* A15 Nb3Os (Pm-3n): GGA-PBE a 5.154 Å, density ρ 11.38 g/cm^3, avg. NN distance rNN 2.653 Å; vs experiment: a = 5.131 Å (A15), density 11.59 g/cm³
* trigonal Mo4SeTe7 (P3m1), (0001)-plane biaxial strain: +1.5%: rev-vdW-DF2 a 3.557 Å, lattice parameter c 27.65 Å, density ρ 7.430 g/cm^3, avg. NN distance rNN 2.712 Å, shortest bond length from Te to its first coordination sphere 2.735 Å, largest Te–ligand distance in the first coordination shell 2.745 Å
* AuCuAl4 (Cccm), -2.4% uniaxial strain along [100]: GGA-PBEsol a 4.914 Å, unit-cell edge length b 8.794 Å, lattice parameter c 8.679 Å, density ρ 6.525 g/cm^3, avg. NN distance rNN 2.570 Å, shortest bond length from Cu to its first coordination sphere 2.457 Å
* orthorhombic Li4TiO4 (Cmcm), under uniaxial strain of +0.5% in the [001] direction: GGA-PBE a 7.955 Å, unit-cell edge length b 7.436 Å, lattice parameter c 6.203 Å, density ρ 2.528 g/cm^3, avg. NN distance rNN 1.895 Å, shortest bond length from Ti to its first coordination sphere 1.837 Å
* orthorhombic DyMn6Al6 (Immm): GGA-PBE a 5.115 Å, unit-cell edge length b 8.517 Å, lattice parameter c 8.684 Å
* Ti3C2Ge MAX phase, (0001)-plane biaxial strain: +1.6%: GGA-PBEsol a 3.116 Å, lattice parameter c 17.55 Å, density ρ 5.405 g/cm^3, avg. NN distance rNN 2.216 Å, shortest bond length from Ge to its first coordination sphere 2.735 Å, largest Ge–ligand distance in the first coordination shell 3.116 Å; vs experiment: unstrained Ti3C2Ge (P63/mmc): a = 3.09, c = 17.764 Å (powder X-ray diffraction), density 5.55 g/cm³
* monoclinic LiBiV2O7 (C2): GGA-PBEsol a 7.115 Å, unit-cell edge length b 8.764 Å, lattice parameter c 4.914 Å, density ρ 4.717 g/cm^3, avg. NN distance rNN 1.784 Å, β (conventional cell) 99.09 deg
* hexagonal BN (P-6m2): rev-vdW-DF2 a 2.511 Å, lattice parameter c 6.477 Å, density ρ 2.331 g/cm^3, avg. NN distance rNN 1.449 Å, shortest bond length from N to its first coordination sphere 1.449 Å, largest N–ligand distance in the first coordination shell 1.449 Å; vs experiment: a = 2.504, c = 6.674 Å (α-BN, graphite type); BN (phase not stated): density 2.25 g/cm³ (300 K)